{"formula": "tin lead silicide Sn5Pb2Si3", "sg": "#160", "xc": "optB88-vdW", "remark": "doubtful: it includes the strain energy of another functional's geometry", "ΔEf [eV/atom]": 0.27}
{"formula": "ZrAuAg2 intermetallic", "sg": "#139", "xc": "PET-OMat-S (machine-learned potential)", "volume per atom [Å³/atom]": 18.6}
{"formula": "Lu2IrNi3 intermetallic", "sg": "#166", "xc": "HSE06", "single-crystal elastic constant C33 [GPa]": 232.2, "single-crystal elastic constant C44 [GPa]": 50.10, "Poisson's ratio (Hill)": 0.348, "longitudinal sound speed in the polycrystalline material [km/s]": 4.150, "S-wave velocity of the polycrystalline material [km/s]": 2.004, "θD from elastic constants [K]": 270.5}
{"formula": "scandium molybdenum tin germanide Sc4Mo4Sn3Ge", "sg": "#107", "xc": "AM05", "near-Fermi-level density of states (DOS, window half-width ≈ 0.4 eV) [states/eV per atom]": 0.784}
{"formula": "Sc2RuNi intermetallic", "sg": "#123", "xc": "PET-OMAD-S (machine-learned potential)", "remark": "without LO-TO splitting", "top zone-centre optical mode [1/cm]": 317}
{"formula": "L12 TiPt3", "case": "8 GPa", "xc": "HISS+SOC", "remark": "without LO-TO splitting", "top zone-centre optical mode [1/cm]": 193}
{"formula": "lead silicide Pb2Si3", "sg": "#166", "xc": "PET-OMAD-S (machine-learned potential)", "single-crystal elastic constant C44 [GPa]": 19.08, "Poisson's ratio (Hill)": 0.297, "longitudinal sound speed in the polycrystalline material [km/s]": 3.710, "S-wave velocity of the polycrystalline material [km/s]": 1.993, "θD from elastic constants [K]": 219.8}
{"formula": "MgS (magnesium monosulfide)", "sg": "#129", "xc": "MACE-MPA-0+D3(BJ) (machine-learned potential)", "remark": "doubtful: it relaxed to a cell whose proportions differ from the given one's by over 8%", "volume per atom [Å³/atom]": 18.6, "experimental value": "MgS (Fm-3m): volume = 17.61 Å³/atom (diffraction)"}
{"formula": "ScTiInAl intermetallic", "sg": "#139", "case": "keeping the ZrScInAl lattice", "xc": "PBEsol", "net spin moment [μB/atom]": 0.33}
{"formula": "AlGa3GeAs2Se", "sg": "#8", "xc": "LDA", "effective mass of electrons [mₑ]": 0.04}
{"formula": "Ga5P3Sb2", "sg": "#160", "case": "under biaxial strain of +2% in the (11-20) plane", "xc": "r²SCAN", "remark": "without LO-TO splitting", "top zone-centre optical mode [1/cm]": 351}
{"formula": "Mg2LaZn3 intermetallic", "sg": "#191", "xc": "HSE06", "near-Fermi-level density of states (DOS, window half-width ≈ 0.2 eV) [states/eV per atom]": 0.359}
{"formula": "rhodium germanide Rh5Ge3", "sg": "#65", "xc": "r²SCAN", "ΔEf [eV/atom]": -0.42}
{"formula": "V3W2 intermetallic", "sg": "#139", "xc": "PBEsol", "near-Fermi-level density of states (DOS, window half-width ≈ 0.2 eV) [states/eV per atom]": 1.022, "G_VRH [GPa]": 50.85, "VRH-averaged elastic modulus E [GPa]": 142.7, "single-crystal elastic constant C11 [GPa]": 363.6, "single-crystal elastic constant C12 [GPa]": 180.2, "single-crystal elastic constant C13 [GPa]": 189.6}
{"formula": "PbCl4 (tetrachloroplumbane)", "sg": "#15", "case": "4.5 GPa", "xc": "r2SCAN+D3(BJ)", "maximum first-shell bond length around chlorine [angstrom]": 2.386, "relative volume change [%]": -20.39}
{"formula": "InGeSb2", "sg": "#166", "xc": "PBEsol", "near-Fermi-level density of states (DOS, window half-width ≈ 0.2 eV) [states/eV per atom]": 0.508, "Fermi-surface average of vF [10⁵ m/s]": 9.951}
{"formula": "Cd4HgSe5", "sg": "R3m", "case": "at 8 GPa", "xc": "vdW-DF3-opt1", "volume per atom [Å³/atom]": 25.5}
{"formula": "1T-hafnium(IV) selenide", "sg": "#164", "case": "[1-100], [0001] shear strain component = +1.5%", "xc": "PBE0", "calculated bandgap energy [eV]": 1.80, "experimental value": "unstrained HfSe2 (1T octahedral layered, P-3m1): band gap = 1.13 eV"}
{"formula": "cesium iron fluoride CsFeF6", "sg": "#166", "xc": "PBEsol+U", "net spin moment [μB/atom]": 0.38}
{"formula": "NbMnPt2", "sg": "I4/mmm", "xc": "AM05", "remark": "not the ground state; doubtful: it includes the strain energy of another functional's geometry", "ΔEf [eV/atom]": -0.52}
{"formula": "In3As2N", "sg": "Cmc21", "xc": "r²SCAN", "ω_max(Γ) of the simulation cell [1/cm]": 496.1, "enthalpy of mixing ΔH_mix from the P63mc end members InN and InAs [meV/atom]": 67.56}
{"formula": "low-pressure magnesium boronitride", "xc": "DD-RSH-CAM", "calculated bandgap energy [eV]": 3.50}
{"formula": "palladium silver nitride PdAgN2", "sg": "#166", "xc": "PBEsol", "remark": "doubtful", "ρph(300 K) in the ab plane [μΩ cm]": 118.6, "phonon contribution to the c-axis resistivity at 300 K [μΩ cm]": 139.7, "total EPC strength λ": 1.834, "electron mean free path λ (300 K) [nm]": 0.876}
{"formula": "TiTaCo2Si2", "sg": "Amm2", "xc": "HSE06", "remark": "without LO-TO splitting", "top zone-centre optical mode [1/cm]": 456}